crystal & symmetry & case & method & remark & result & measured \\
\hline
ScInN2 & P4/mmm & +0.75% uniaxial strain along [001] & GGA-PBE & - & atomic volume 12.4 Å³/atom & - \\
Zn4S3Se & P3m1 & at 3 GPa & GGA-PBEsol & - & lowest optical-branch frequency at the BZ center (negative for an imaginary mode) 46.66 cm^-1 & - \\
WP & P-6m2 & +3% biaxial strain in the (0001) plane, other dimensions held & GGA-PBEsol & - & electronic density of states near the Fermi level (within about 0.2 eV) 0.449 states/eV per atom; avg. Fermi velocity v$_{F}$ 6.016 10⁵ m/s; E(ε) − E(0) 39.77 meV per atom; mean in-plane stress (negative in compression) 13.95 GPa & - \\
Co2Rh & P-3m1 & - & PET-OMat-S (machine-learned potential) & - & atomic volume 12.2 Å³/atom & - \\
Pb$_{5}$Hf$_{4}$ZrO$_{15}$ & Cmm2 & -1% biaxial strain in the (001) plane & GGA-PBE & - & lattice parameter along the a axis 5.825 Å; unit-cell edge length b 29.12 Å; lattice parameter c 4.293 Å; density 9.491 g/cc; nearest-neighbor distance averaged over all atoms 2.144 Å; shortest Zr–neighbor distance in the first coordination shell 1.979 Å & - \\
Ta$_{5}$MoC$_{6}$ & C2/m & - & revPBE & doubtful: it includes the strain energy of another functional's geometry & formation energy per atom -0.54 eV atom⁻¹ & - \\
DyAlO$_{3}$ & R$\bar{3}$c & - & r²SCAN+rVV10 & - & net magnetization 1.00 μB/atom & - \\
wurtzite InN & P6$_{3}$mc & - & GGA-PBE & - & lattice parameter along the a axis 3.583 Å; lattice parameter c 5.791 Å; density 6.647 g/cc; nearest-neighbor distance averaged over all atoms 2.184 Å; shortest In nearest-neighbor distance 2.184 Å & a = 3.545, c = 5.703 Å (wurtzite, polycrystal, c-axis oriented), density = 6.81 g/cm³ (298 K) \\
K2S3 & Cmc21 & -3% biaxial strain in the (001) plane & GGA-PBEsol & - & longest K bond length in the first coordination shell 3.720 Å; out-of-plane strain ε$_{⊥}$ for the (001) orientation 3.087 % & - \\
MgZn3O4 & P-4m2 & +3% uniaxial strain along [110] & r²SCAN+rVV10 & - & atomic volume 11.7 Å³/atom & - \\
SnGeSTe & R3m & -1.2% biaxial strain in the (0001) plane & rev-vdW-DF2 & - & atomic volume 27.2 Å³/atom & - \\
Co$_{3}$Pt$_{2}$Cu$_{3}$ & P4mm & - & EAM (force field) & - & G$_{VRH}$ 52.00 GPa; Young's modulus E in the Hill approximation 141.8 GPa; C$_{11}$ 206.2 GPa; C$_{12}$ 155.8 GPa; C$_{13}$ 157.4 GPa; C$_{33}$ 210.5 GPa & - \\
Rb$_{2}$Co$_{3}$ZrF$_{12}$ & R$\bar{3}$m & - & r2SCAN meta-GGA & - & maximum local spin moment 2.760 μB & - \\
LaNbO4 & Cmmm & at 1.5 GPa & GGA-PBEsol & - & atomic volume 14.4 Å³/atom & LaNbO4 (C2/c) at ambient pressure: volume = 13.95 Å³/atom (diffraction) \\
YSc$_{2}$N$_{3}$ & P$\bar{3}$m1 & - & GGA-PBEsol & - & lowest optical-branch frequency at the BZ center (negative for an imaginary mode) 151.3 cm^-1 & - \\
ordered MgS$_{0.5}$Se$_{0.5}$ & P$\bar{4}$m2 & - & GW (G0W0@PBEsol) & - & theoretical minimum vertical band gap 4.192 eV & - \\
Cd$_{3}$In$_{2}$GeO$_{8}$ & Cm & - & DFT-LDA & - & average nearest-neighbor distance at the 6-coordinate Ge site 1.988 Å & - \\
ordered Hf$_{0.5}$Ti$_{0.5}$Ge & Pmma & - & GGA-PBEsol & - & electronic density of states near the Fermi level (within about 0.2 eV) 0.483 states/eV per atom & - \\
wurtzite BeTe & - & - & PET-OMAD-S (machine-learned potential) & - & G$_{VRH}$ 40.62 GPa; Young's modulus E in the Hill approximation 99.14 GPa; C$_{11}$ 117.0 GPa; C$_{12}$ 36.31 GPa; C$_{13}$ 22.14 GPa; C$_{33}$ 136.5 GPa & - \\
beta-Ga$_{2}$Se$_{3}$ & - & -1.5% biaxial strain in the (100) plane & GGA-PBE & - & theoretical energy gap 1.00 eV & unstrained Ga2Se3 (β, Cc): band gap = 2.04 eV (77 K, indirect, electroabsorption) \\
NaPSSe & R3m & - & PET-OMAD-S+D3(BJ) (machine-learned potential) & - & formation energy per atom -0.52 eV atom⁻¹ & - \\
NbNO & I4$_{1}$md & +1.5% biaxial strain in the (001) plane & AM05 & - & atomic volume 13.2 Å³/atom & unstrained NbNO (P21/c): volume = 10.65 Å³/atom (diffraction) \\
NaFeAs & P4/nmm & -2% biaxial strain in the (001) plane & PET-OMat-S (machine-learned potential) & - & atomic volume 17.8 Å³/atom & - \\
Hg$_{3}$SeTe$_{2}$ & P3m1 & - & PET-OMat-S+D3(BJ) (machine-learned potential) & - & formation energy per atom -0.10 eV atom⁻¹ & - \\